Calculated properties

Crystal	Space group	Case	Theory	Theoretical band gap [eV]	experiment
GaB2N2P	I-4m2	at p = 9 GPa	M08-HX	4.41	-
V4Cr	R-3m	at p = 12 GPa	DFT-PBEsol	0.00	-
Mg2SSe	I-42d	-3% equibiaxial strain in (001)	PBE0	4.71	-
Rb2LiBiCl6	Fm-3m	-	GW (G₀W₀@r2SCAN)	5.80	-
HfSiO4	I4_1/amd	-1% equibiaxial strain in (110)	DFT-PBEsol	5.38	unstrained HfSiO4 (amorphous): band gap = 6.0 eV
chalcopyrite InGaSb2	-	-	DFT-HSE06	0.48	Ga0.5In0.5Sb (alloy, F-43m): band gap = 0.43 eV
In4AlP3As2	R3m	-	DD-r2SCANH	1.30	-
InGaO3	Cmc2_1	under uniaxial strain of +1.5% in the [100] direction	r2SCAN+D3(BJ)	2.15	unstrained InGaO3 (β-Ga2O3 type, C2/m): band gap = 3.3 eV (approximate)
Ag2Te3Mo3O16	C2	-	DD-RSH-CAM+SOC	4.34	band gap = 2.85 eV
Sn4SeTe3	Pmmm	-	DFT-HSE06	0.00	-
KCu2NbS4	Ama2	-	r2SCANh	2.71	-
CaIn2O4	Fd-3m	biaxially strained by -3.6% in the (001) plane, cell otherwise fixed	DFT-r2SCAN	2.98	unstrained CaIn2O4 (orthorhombic, Pnma): band gap = 3.88 eV (powder, diffuse reflectance)